Simulation summary

compound	symmetry	case	measured	theory	result
TlAlPAs	Pmm2	-	-	PET-OMat-S (machine-learned potential)	shear modulus (Hill average) 29.48 GPa; Young's modulus (Hill average) 75.44 GPa; Poisson's ratio (Hill average) 0.279; longitudinal speed of sound in a polycrystal 4.206 km/s; transverse speed of sound in a polycrystal 2.327 km/s; elastic Debye temperature 261.5 K
Ga<sub>6</sub>SeS<sub>5</sub>	Cm	-	-	SevenNet-l3i5+D3(BJ) (machine-learned potential)	shear modulus (Hill average) 14.19 GPa; Young's modulus (Hill average) 37.92 GPa
C1 Mo1 N4 Ti4	Imm2, no. 44	-	-	SevenNet-0 (machine-learned potential)	shear modulus (Hill average) 119.3 GPa; Young's modulus (Hill average) 313.3 GPa
Li2AgAl	F-43m	-	-	PET-MAD-S 1.6 (machine-learned potential)	shear modulus (Hill average) 27.21 GPa; Young's modulus (Hill average) 68.52 GPa; elastic constant C11 62.89 GPa; elastic constant C12 39.69 GPa; elastic constant C44 47.57 GPa; Poisson's ratio (Hill average) 0.259
K<sub>2</sub>LiSb	Cmcm	-	-	PET-OMAD-S (machine-learned potential)	shear modulus (Hill average) 8.32 GPa; Young's modulus (Hill average) 21.04 GPa; Poisson's ratio (Hill average) 0.264; longitudinal speed of sound in a polycrystal 3.225 km/s; transverse speed of sound in a polycrystal 1.825 km/s; elastic Debye temperature 185.8 K
zinc monoselenide	P6<sub>3</sub>mc	same cell size and shape as ZnS	unstrained ZnSe (F-43m): shear modulus = 29.1 GPa; unstrained ZnSe (zinc blende, F-43m): Young's modulus = 67.3 GPa	PET-OMat-S (machine-learned potential)	shear modulus (Hill average) 22.61 GPa; Young's modulus (Hill average) 63.47 GPa; elastic constant C11 140.6 GPa; elastic constant C12 102.0 GPa; elastic constant C13 82.73 GPa; elastic constant C33 171.9 GPa
wurtzite boron monophosphide	-	-	BP (F-43m): shear modulus = 157 GPa (polycrystal, derived from nanoindentation modulus and X-ray bulk modulus), Young's modulus = 324 GPa, Poisson's ratio = 0.19; BP (cubic, F-43m): Knoop hardness = 3200 kgf/mm² (298 K)	GFN1-xTB (tight binding)	shear modulus (Hill average) 137.0 GPa; Young's modulus (Hill average) 321.0 GPa; energy relative to the P-6m2 structure -498.5 meV/atom; Poisson's ratio (Hill average) 0.171; Vickers hardness (empirical estimate) 20.69 GPa
LuAl<sub>5</sub>	P6/mmm	-	-	MACE-MPA-0 (machine-learned potential)	shear modulus (Hill average) 24.29 GPa; Young's modulus (Hill average) 66.08 GPa; elastic constant C11 119.3 GPa; elastic constant C12 66.80 GPa; elastic constant C13 51.14 GPa; elastic constant C33 132.7 GPa
SnGe<sub>2</sub>Si<sub>3</sub>N<sub>8</sub>	Pm	-	-	MACE-MPA-0 (machine-learned potential)	shear modulus (Hill average) 74.93 GPa; Young's modulus (Hill average) 193.6 GPa; Poisson's ratio (Hill average) 0.292; Vickers hardness (empirical estimate) 11.31 GPa; longitudinal speed of sound in a polycrystal 7.538 km/s; transverse speed of sound in a polycrystal 4.088 km/s
NiAs-type MgTe	P63/mmc	-	-	PBE+D4	shear modulus (Hill average) 23.54 GPa; Young's modulus (Hill average) 60.91 GPa
trimagnesium dibismuthide	Pn-3m	-	Mg3Bi2 (P-3m1): shear modulus = 13.4 GPa (resonant ultrasound spectroscopy), Young's modulus = 36 GPa (by resonant ultrasound spectroscopy)	PET-OMAD-S (machine-learned potential)	shear modulus (Hill average) 19.68 GPa; Young's modulus (Hill average) 50.19 GPa; elastic constant C11 59.74 GPa; elastic constant C12 25.98 GPa; elastic constant C44 21.80 GPa
TaSi<sub>3</sub>CGe<sub>3</sub>	Cm	-	-	PET-MAD-S 1.6 (machine-learned potential)	shear modulus (Hill average) 25.43 GPa; Young's modulus (Hill average) 70.01 GPa
Ga<sub>2</sub>AlAs<sub>3</sub>	Cc	-	-	GFN1-xTB (tight binding)	shear modulus (Hill average) 27.97 GPa; Young's modulus (Hill average) 72.42 GPa; highest zone-centre vibration of the computed cell 327.4 cm⁻¹; energy relative to the Imm2 order -0.087 meV/atom
CoPd<sub>3</sub>Si<sub>4</sub>	Pm	-	-	MACE-MPA-0 (machine-learned potential)	shear modulus (Hill average) 64.90 GPa; Young's modulus (Hill average) 171.0 GPa; Poisson's ratio (Hill average) 0.317; longitudinal speed of sound in a polycrystal 5.765 km/s; transverse speed of sound in a polycrystal 2.982 km/s; elastic Debye temperature 412.9 K
CaSrHf<sub>2</sub>O<sub>6</sub>	P4/mmm	at 3 GPa	-	PBE	shear modulus (Hill average) 95.70 GPa; Young's modulus (Hill average) 243.4 GPa; elastic constant C11 374.8 GPa; elastic constant C12 80.45 GPa; elastic constant C13 78.52 GPa
dirubidium telluride	Fm-3m	-	-	PET-OMat-S (machine-learned potential)	shear modulus (Hill average) 5.58 GPa; Young's modulus (Hill average) 14.45 GPa; elastic constant C11 20.28 GPa; elastic constant C12 7.37 GPa; elastic constant C44 5.07 GPa; Poisson's ratio (Hill average) 0.294
tantalum monoarsenide	I4<sub>1</sub>md	-	-	PBEsol	shear modulus (Hill average) 98.63 GPa; Young's modulus (Hill average) 252.5 GPa; elastic constant C11 309.1 GPa; elastic constant C12 169.4 GPa; elastic constant C13 131.1 GPa; elastic constant C33 257.9 GPa
Au2AgSb	P-6m2	-	-	SevenNet-l3i5 (machine-learned potential)	shear modulus (Hill average) 7.10 GPa; Young's modulus (Hill average) 20.74 GPa; elastic constant C11 92.60 GPa; elastic constant C12 85.63 GPa; elastic constant C13 79.93 GPa; elastic constant C33 130.9 GPa
W<sub>2</sub>MoCrC<sub>4</sub>	Cm	-	-	PET-OMat-S (machine-learned potential)	shear modulus (Hill average) 239.5 GPa; Young's modulus (Hill average) 583.3 GPa; highest zone-centre vibration of the computed cell 772.4 cm⁻¹; energy relative to the Pmm2 order with 44% unlike pairs -1.463 meV/atom; Poisson's ratio (Hill average) 0.218; longitudinal speed of sound in a polycrystal 7.538 km/s
WCrGa<sub>8</sub>	C2/m	-	-	PET-OMat-S (machine-learned potential)	shear modulus (Hill average) 36.80 GPa; Young's modulus (Hill average) 98.80 GPa
IrNi<sub>2</sub>Si<sub>6</sub>	P-3m1	-	-	SevenNet-0 (machine-learned potential)	shear modulus (Hill average) 8.70 GPa; Young's modulus (Hill average) 25.64 GPa; elastic constant C11 166.8 GPa; elastic constant C12 159.6 GPa; elastic constant C13 147.5 GPa; elastic constant C33 223.9 GPa
rock-salt PbSe	Fm-3m	-	shear modulus = 25.4 GPa, Young's modulus = 66.9 GPa (clausthalite), C11 = 124 GPa (cubic), C12 = 19 GPa (cubic), C44 = 16 GPa (cubic), Poisson's ratio = 0.28	GFN1-xTB (tight binding)	shear modulus (Hill average) 48.84 GPa; Young's modulus (Hill average) 125.4 GPa; elastic constant C11 289.7 GPa; elastic constant C12 0.47 GPa; elastic constant C44 18.66 GPa; Poisson's ratio (Hill average) 0.284
ordered Cd<sub>0.5</sub>Zn<sub>0.5</sub>S	P3m1	same cell size and shape as CdZnSe<sub>2</sub>	-	Stillinger-Weber (force field)	shear modulus (Hill average) 36.32 GPa; Young's modulus (Hill average) 88.37 GPa; elastic constant C11 106.2 GPa; elastic constant C12 29.90 GPa; elastic constant C13 22.88 GPa; elastic constant C33 104.2 GPa
Ga3InO6	R3	-	-	GFN1-xTB (tight binding)	shear modulus (Hill average) 21.43 GPa; Young's modulus (Hill average) 60.74 GPa; elastic constant C11 213.1 GPa; elastic constant C12 109.3 GPa; elastic constant C13 72.02 GPa; elastic constant C33 181.0 GPa
MnCo<sub>3</sub>	P-6m2	-	-	MEAM (force field)	shear modulus (Hill average) 70.44 GPa; Young's modulus (Hill average) 187.4 GPa; elastic constant C11 291.6 GPa; elastic constant C12 139.5 GPa; elastic constant C13 123.9 GPa; elastic constant C33 300.2 GPa
RbTe<sub>2</sub>Se<sub>6</sub>	R-3m	-	-	PET-MAD-S 1.6 (machine-learned potential)	shear modulus (Hill average) 4.36 GPa; Young's modulus (Hill average) 12.29 GPa; elastic constant C11 29.42 GPa; elastic constant C12 19.21 GPa; elastic constant C13 15.74 GPa; elastic constant C33 43.31 GPa
VMoN<sub>2</sub>	R-3m	-	-	PET-OMat-S (machine-learned potential)	shear modulus (Hill average) 88.72 GPa; Young's modulus (Hill average) 241.9 GPa; elastic constant C11 415.0 GPa; elastic constant C12 193.1 GPa; elastic constant C13 271.1 GPa; elastic constant C33 352.4 GPa
Cr<sub>4</sub>AlS<sub>8</sub>	F-43m	-	-	PET-OMat-S (machine-learned potential)	shear modulus (Hill average) 52.37 GPa; Young's modulus (Hill average) 127.7 GPa; elastic constant C11 135.9 GPa; elastic constant C12 45.61 GPa; elastic constant C44 57.83 GPa; Poisson's ratio (Hill average) 0.219
Ga<sub>2</sub>AlSb<sub>3</sub>	I-4m2	-	-	PW91	shear modulus (Hill average) 28.89 GPa; Young's modulus (Hill average) 71.72 GPa; elastic constant C11 89.10 GPa; elastic constant C12 16.36 GPa; elastic constant C13 32.84 GPa; elastic constant C33 73.89 GPa
ordered ZnTe<sub>0.25</sub>Se<sub>0.75</sub>	P-43m	-	-	Stillinger-Weber (force field)	shear modulus (Hill average) 32.85 GPa; Young's modulus (Hill average) 85.56 GPa; elastic constant C11 106.4 GPa; elastic constant C12 55.09 GPa; elastic constant C44 38.77 GPa; Poisson's ratio (Hill average) 0.302
CoPdSi<sub>4</sub>	P4/mmm	-	-	PET-OMat-S (machine-learned potential)	shear modulus (Hill average) 43.04 GPa; Young's modulus (Hill average) 116.5 GPa; elastic constant C11 206.1 GPa; elastic constant C12 81.47 GPa; elastic constant C13 111.4 GPa; elastic constant C33 171.3 GPa
Sn<sub>2</sub>CGe	P3m1	-	-	MACE-MPA-0 (machine-learned potential)	shear modulus (Hill average) 23.89 GPa; Young's modulus (Hill average) 63.88 GPa; elastic constant C11 90.95 GPa; elastic constant C12 45.67 GPa; elastic constant C13 50.48 GPa; elastic constant C33 120.0 GPa